ThRhSb in F-43m was studied in HSE06, where its calculated bandgap equals 1.19 eV. Within r²SCAN, Sb₂O₃(OH) in P1 is found to have a calculated bandgap of 2.74 eV. Within HSE06, Ga₂SeS in P-3m1 is found to have a calculated bandgap of 2.16 eV. In the lab, BiB3O6 (C2) shows a band gap of 4.55 eV (single crystal). Within an optimally tuned hybrid with spin-orbit coupling, BiB₃O₆ in R-3 is found to have a calculated bandgap of 6.33 eV. Mg₂ZnI₆ in P-31m was studied in r2SCAN+rVV10, where its calculated bandgap equals 2.81 eV. Ba(OH)₂ in Pnma was studied in HSE06, where its calculated bandgap equals 5.76 eV. Within r²SCAN, Sc₄MgNi₂Pd₂ in I4/mmm is found to have a calculated bandgap of 0.00 eV. PdSO₄ in C2/c was studied in HSE06, where its calculated bandgap equals 3.16 eV. Within DD-r2SCANH with spin-orbit coupling, RbLuSe₂ in R-3m is found to have a calculated bandgap of 3.26 eV. KCd2As2 in P-3m1 was studied in r²SCAN, where its calculated bandgap equals 0.00 eV. When Tl3AsSe3 (R3m) is measured, the band gap is 1.3 eV. Within HSE06, Tl3AsSe3 in R3m is found to have a calculated bandgap of 1.27 eV. Within r2SCAN+rVV10, Li₂OsO₅ in C2 is found to have a calculated bandgap of 1.79 eV. YCoSn in Pnma (spin-unpolarized) was studied in r²SCAN, where its calculated bandgap equals 0.00 eV. NbOCl₂ in C2/m was studied in DD-r2SCANH with spin-orbit coupling, where its calculated bandgap equals 2.21 eV. Tl₃BO₃ in P6₃/m was studied in HSE06, where its calculated bandgap equals 2.07 eV. LaB₂C₂ in P4/mbm was studied in r2SCAN+rVV10, where its calculated bandgap equals 0.00 eV.